First-principles data

* zinc-blende aluminium nitride: r2SCAN+rVV10 calculated band gap Eg 3.9 eV [experiment: band gap 5.34 eV (zincblende)]
* Pb4Bi2Se7 [C2/m]: HSE06 with spin-orbit coupling calculated band gap Eg 0.1 eV
* BePbP2 [I-42d]: HSE06 calculated band gap Eg 0.7 eV
* beta-lithium metagallate: HSE06 calculated band gap Eg 5.1 eV [experiment: optical gap 5.6 eV (at an unstated temperature, on a sample made by ion exchange)]
* TmGaS3 [P21/m]: HSE06+D3 (remark: 4f levels left out) calculated band gap Eg 2.8 eV
* KAg2SbS4 [I-42m]: HSE06 calculated band gap Eg 1.7 eV
* HfCo2B2 [I4/mmm]: r²SCAN calculated band gap Eg 0.0 eV
* Zn2Ge2AsP3 [C2]: HSE06 calculated band gap Eg 1.8 eV
* Ba7SnW16O48 [Cm]: r²SCAN calculated band gap Eg 1.4 eV
* K2BeGeTe4 [I-42m]: HSE06 calculated band gap Eg 1.1 eV
* geikielite (magnesium titanium trioxide): DD-r2SCANH calculated band gap Eg 6.2 eV [experiment: band gap 3.7 eV (geikielite)]
* NaCSO3F3 [R-3]: HSE06 calculated band gap Eg 8.4 eV